Computed values

Q: What does PBEsol give for ordered Ta0.5Nb0.5C (P4/mmm)?
A: The V/N is 11.0 Å³ per atom.

Task: estimate the PBE+D3(BJ) result for Ga2TeSe (P63mc).
Answer: V/N 27.2 Å³ per atom

Task: estimate the MACE-MPA-0 (machine-learned potential) result for the platinum palladium nickel silicide Pt4Pd3NiSi8 (Pm) (+3% (001) biaxial strain).
Answer: V/N 15.2 Å³ per atom

Experimentally, GaP (F-43m) has a volume of 20.24 Å³/atom (diffraction).
Task: estimate the PET-MAD-S 1.6 (machine-learned potential) result for 3C-GaP.
Answer: V/N 20.2 Å³ per atom

Task: estimate the GFN1-xTB (tight binding) result for the indium gallium nitride In2GaN3 (P3m1) (-1.5% (0001) biaxial strain).
Answer: V/N 15.4 Å³ per atom

Task: estimate the PBEsol result for the iridium platinum palladium silicide IrPt2PdSi4 (Pm).
Answer: V/N 14.6 Å³ per atom

Task: estimate the PET-OMAD-S (machine-learned potential) result for Ga1 O8 P2 Sc1 (P-4) (-1% (001) biaxial strain).
Answer: V/N 17.0 Å³ per atom

Q: What does MACE-MPA-0 (machine-learned potential) give for intermetallic Rh2Ni (P-3m1)?
A: The V/N is 13.3 Å³ per atom.

Q: What does PBE+D3 give for Cd1 N2 Si1 (R3m) (under 4 GPa pressure)?
A: The V/N is 12.0 Å³ per atom.

Task: estimate the r2SCAN result for Ga2BAs3 (P3m1).
Answer: V/N 19.7 Å³ per atom

Q: What does PBE give for the vanadium cobalt palladium silicide VCo2PdSi2 (P21/m)?
A: The V/N is 12.4 Å³ per atom.

Q: What does PET-OMat-S (machine-learned potential) give for Ge5 Sn1 (Imm2)?
A: The V/N is 25.9 Å³ per atom.

In experiments on unstrained InN (P63mc), the volume is 15.39 Å³/atom (diffraction).
Q: What does PW91 give for wurtzite InN (-1% (11-20) biaxial strain)?
A: The V/N is 16.3 Å³ per atom.

Task: estimate the MACE-MPA-0 (machine-learned potential) result for MnNiAl2 (P4/mmm).
Answer: V/N 12.6 Å³ per atom

Experimentally, unstrained TiS (P63/mmc) has a volume of 15.18 Å³/atom (diffraction).
Q: What does PBE give for TiS (P63/mmc) (+1% uniaxial strain along [0001])?
A: The V/N is 14.9 Å³ per atom.

Task: estimate the PBE result for Ba2OI2 (Cmmm).
Answer: V/N 36.5 Å³ per atom

Q: What does rigid-ion Morse (force field) give for Mg2Zn5O7 (R3m) (at 16 GPa)?
A: The V/N is 10.8 Å³ per atom.

Q: What does MACE-MPA-0 (machine-learned potential) give for TiWRu2 (P4/mmm) (-3% biaxial strain in the (001) plane)?
A: The V/N is 14.0 Å³ per atom.

Measurements on Se (P3121) find a volume of 27.26 Å³/atom (diffraction).
Q: What does LDA give for Se (P3121)?
A: The V/N is 23.5 Å³ per atom.

Task: estimate the PBEsol result for intermetallic RuNiAl4 (R-3m).
Answer: V/N 15.7 Å³ per atom

Task: estimate the PET-OMat-S (machine-learned potential) result for ordered NiGe0.5Si0.5 (P21) (-2.4% (001) biaxial strain).
Answer: V/N 12.3 Å³ per atom

As measured, unstrained WSi2 (I4/mmm) has a volume of 13.48 Å³/atom (diffraction).
Task: estimate the LDA result for tetragonal WSi2 (I4/mmm) (-3.6% uniaxial strain along [001]).
Answer: V/N 12.9 Å³ per atom

In experiments on unstrained BiVO4 (Pbcn), the volume is 13.51 Å³/atom (diffraction).
Q: What does PBEsol give for tetragonal scheelite BiVO4 (-0.75% strain applied along the [110] axis)?
A: The V/N is 12.6 Å³ per atom.

Q: What does PET-MAD-S 1.6 (machine-learned potential) give for the thallium aluminum arsenide TlAlAs2 (P4/mmm) (under 1.5 GPa pressure)?
A: The V/N is 21.8 Å³ per atom.